Y2InN3 in Immm, orthorhombic was studied in HSE, where its theoretical electronic band gap equals 2.32 eV. Within GGA-PBEsol, GaBSb2 in R3m, rhombohedral is found to have a mean atomic volume of 22.9 Å^3/atom. Within HSE, Sb3TeSe2 in P-3m1, trigonal (remark: doubtful: the gap is so narrow that the bands may be crossed or inverted) is found to have a theoretical electronic band gap of 0.09 eV. Within GGA-PBE, Fe6AgGe4 in R-3m, rhombohedral is found to have an a-axis length of 5.067 Å and a c-axis length of 19.82 Å. Within PET-OMat-S (machine-learned potential), AuCuCl2 in P3m1, trigonal is found to have a ΔEf of -0.27 eV/atom. Within GGA-PBE, NiPb3P4 in I-42m is found to have a N(E) within ~0.2 eV of EF of 0.287 states/eV per atom. Within LDA, NiAs-type MoN in P63/mmc (+2% uniaxial strain along [1-100]) is found to have a mean atomic volume of 9.8 Å^3/atom. When unstrained MoN (P63mc) is measured, the volume is 10.01 Å³/atom (diffraction). Within r²SCAN, Ag3BO3 in R32, rhombohedral (remark: doubtful: the average over energy may be far from the value at the Fermi level itself, and can even change the other way) is found to have a N(E) within ~0.2 eV of EF of 0.204 states/eV per atom.